First-principles data

Nb3W4Mo (space group I4/mmm), at 2.5 GPa
functional: DFT (PBEsol)
DOS within ~0.4 eV of E_F: 0.509 states/eV per atom

monoclinic C2HgN2Se2 (space group #14)
functional: r2SCAN+D3(BJ)
remark: doubtful
hole eff. mass (directional harmonic avg.): 1.229 mₑ

orthorhombic RbAlS2 (space group #71)
functional: r2SCAN+D3(BJ)
computed electronic band gap: 3.6 eV

hexagonal ScAuAl (space group #189), fixed ScAuIn cell
functional: HSE06 hybrid DFT
DOS within ~0.2 eV of E_F: 0.202 states/eV per atom

AgC5N6H3 (space group P21/c), +1.2% uniaxial strain along [001]
functional: r2SCAN meta-GGA
remark: doubtful: two programs disagree under PBEsol
unit-cell edge length a: 3.541 Å
experimental value: AgC5N6H3 (P21/c): a = 3.546, b = 12.373, c = 14.679 Å (single crystal, single-crystal X-ray diffraction, on the paper's own axes)

monoclinic HfAl2F8 (space group #12)
functional: DD-PBE0
computed direct gap E_g,dir: 5.828 eV

Hg3STe2 (space group Imm2)
functional: HSE06 hybrid DFT
computed electronic band gap: 0.0 eV

monoclinic BaAl4O7 (space group #15)
functional: AM05
computed electronic band gap: 3.8 eV

rhombohedral Al3NO7 (space group #160)
functional: MACE-MPA-0 (machine-learned potential)
bulk elastic modulus: 115 GPa

monoclinic Te2SeSO8 (space group #8), -0.5% uniaxial deformation along [010]
functional: GW (G₀W₀@r2SCAN)
computed electronic band gap: 4.7 eV

monoclinic Ta2Mo9 (space group #12)
functional: DFT (PBEsol)
DOS within ~0.4 eV of E_F: 0.524 states/eV per atom

orthorhombic RuIrO4 (space group #31), +2.4% (001) biaxial strain, out-of-plane dimension fixed
functional: SCAN
DOS within ~0.4 eV of E_F: 0.485 states/eV per atom